GGA-PBEsol predicts that Er_V in scheelite-type lutetium vanadate (site fraction 1/4) has a lattice parameter a of 5.068 angstrom, a c lattice constant of 10.86 angstrom, a mean distance between the dopant and its 4 nearest neighbours of 2.051 angstrom and a ΔV/V (per-atom volumes) of 3.871 %. MACE-MPA-0 (machine-learned potential) predicts that ordered Sn0.5Si0.5 (P2_1) has a formation enthalpy of 0.24 eV atom⁻¹. HSE predicts that ZrTa2 (P6_3/mmc) has an average DOS within approximately ±0.4 eV of the Fermi level of 1.323 states/eV per atom. Experimentally, KLaS2 (R-3m) has a band gap of 3.82 eV (doped, band edge in photoluminescence excitation). HSE12s predicts that potassium lanthanum sulfide(11-20) (R-3m) (8.5 Å thick film) has a calculated VBM–CBM gap of 3.44 eV. r²SCAN predicts that ordered PdGe0.5Si0.5(110) (P4mm) (9.6 Å thick film) has a surface energy σ of 0.74 J m-2. HSE predicts that Pt_i^{0} in PtPd3Se8 (C2/m) (36-atom cell, μi = μi(pure element)) (remark: doubtful: it includes the strain energy of another functional's geometry) has an E_form of 0.01 eV. Experiment gives undoped K2SrTa2O7 (I4/mmm) a band gap of 3.8 eV (powder, diffuse reflectance). HLE17 gives V_O^{0} (site 3 of 3) in layered perovskite K2SrTa2O7 (24-site supercell) (remark: doubtful: the moment doesn't fit the electron count, so bands are partly filled on this k-mesh) a calculated largest energy gap near the Fermi level of 1.054 eV and a calculated gap between the highest occupied and lowest unoccupied levels of 0.000 eV. HSE predicts that Rb2In2As2O (C2/m) has a formation enthalpy of -0.82 eV atom⁻¹.